First-principles data

1. V5B2Si in I4/mcm, No. 140: r2SCAN atomic volume 11.1 Å3/atom; vs lab value: volume 11.38 Å³/atom (diffraction)
2. GaAl4BN6 in P3m1: SevenNet-0 (machine-learned potential) atomic volume 10.0 Å3/atom
3. InAlSe3 in R32: SevenNet-l3i5 (machine-learned potential) atomic volume 23.9 Å3/atom
4. Ba8NBi4F in C2/m, No. 12, +0.5% uniaxial strain parallel to [001]: PET-MAD-S 1.6 (machine-learned potential) atomic volume 38.6 Å3/atom
5. MgZn2O3 in C2/m, No. 12, biaxially strained by -0.75% in the (001) plane: PBEsol atomic volume 9.5 Å3/atom
6. ordered In0.5Ga0.5Se in P4/mmm, No. 123: r2SCAN atomic volume 23.0 Å3/atom
7. W4S7Se in P3m1: r2SCAN+rVV10 atomic volume 18.4 Å3/atom
8. GeScSbS4 in I-4m2, No. 119: RPBE atomic volume 23.4 Å3/atom
9. ZnMnTe2 in Pmmm, No. 47: MACE-MPA-0 (machine-learned potential) atomic volume 24.1 Å3/atom
10. CoNiSi4 in R-3m, No. 166: PET-OMat-S (machine-learned potential) atomic volume 13.0 Å3/atom
11. PbGe in P63/mmc: PBEsol atomic volume 25.5 Å3/atom
12. MgTaNbO6 in P42nm, No. 102: PBEsol atomic volume 11.4 Å3/atom
13. HfZrSi2 in P21/c: PET-OMAD-S (machine-learned potential) atomic volume 17.0 Å3/atom
14. MnRhGe in P-62m, No. 189, -3% uniaxial strain parallel to [1-100]: PBEsol atomic volume 14.3 Å3/atom; vs lab value: unstrained MnRhGe (Ima2): volume 14.71 Å³/atom (diffraction)
15. Zn2STe in R3m, +1.5% uniaxial strain along [0001]: PBE atomic volume 24.8 Å3/atom
16. CoPtPdNi in Pm, No. 6: PET-OMat-S (machine-learned potential) atomic volume 13.3 Å3/atom
17. MgHgSeTe in R3m: MACE-MPA-0 (machine-learned potential) atomic volume 32.3 Å3/atom
18. In3GaSbAs3 in Pm, No. 6, biaxially strained by -1.5% in the (001) plane: PBE+D3 atomic volume 28.7 Å3/atom
19. TeSO6 in R-3, No. 148, under 1.5 GPa pressure: TPSS atomic volume 9.7 Å3/atom
20. YSc2AlN4 in Cccm, No. 66: PBEsol atomic volume 11.4 Å3/atom
21. LaPdSn in F-43m: MACE-MPA-0 (machine-learned potential) atomic volume 27.7 Å3/atom
22. ordered Hf0.5Zr0.5O2 in P4/mmm, No. 123, under 4 GPa pressure: PBE atomic volume 10.8 Å3/atom
23. Ti2Mo2SeTe7 in P3m1: rev-vdW-DF2 atomic volume 25.5 Å3/atom
24. Al2GaNP2 in P3m1, No. 156: revPBE+D3(BJ) atomic volume 16.8 Å3/atom
25. Sc2Ir5CoB2 in P4/mbm, No. 127: PBE atomic volume 13.4 Å3/atom
26. Cd3Ga8 in Immm, No. 71: r2SCAN+rVV10 atomic volume 20.0 Å3/atom
27. PtCuSn2 in Pnnm, No. 58, biaxially strained by -3% in the (001) plane: PBE atomic volume 19.5 Å3/atom
28. TaWTe4 in P-6m2, No. 187, biaxially strained by -3% in the (0001) plane: rev-vdW-DF2 atomic volume 25.0 Å3/atom
29. CrFeCoSi in F-43m, at 5 GPa: MACE-MPA-0 (machine-learned potential) atomic volume 10.7 Å3/atom
30. Nb2Cr2CN in P4mm, No. 99: r2SCAN atomic volume 11.3 Å3/atom
31. Cd2HfSnO6 in P4/m, No. 83: MACE-MPA-0 (machine-learned potential) atomic volume 12.9 Å3/atom
32. CuF in P63/mmc: PET-MAD-S 1.6 (machine-learned potential) atomic volume 13.5 Å3/atom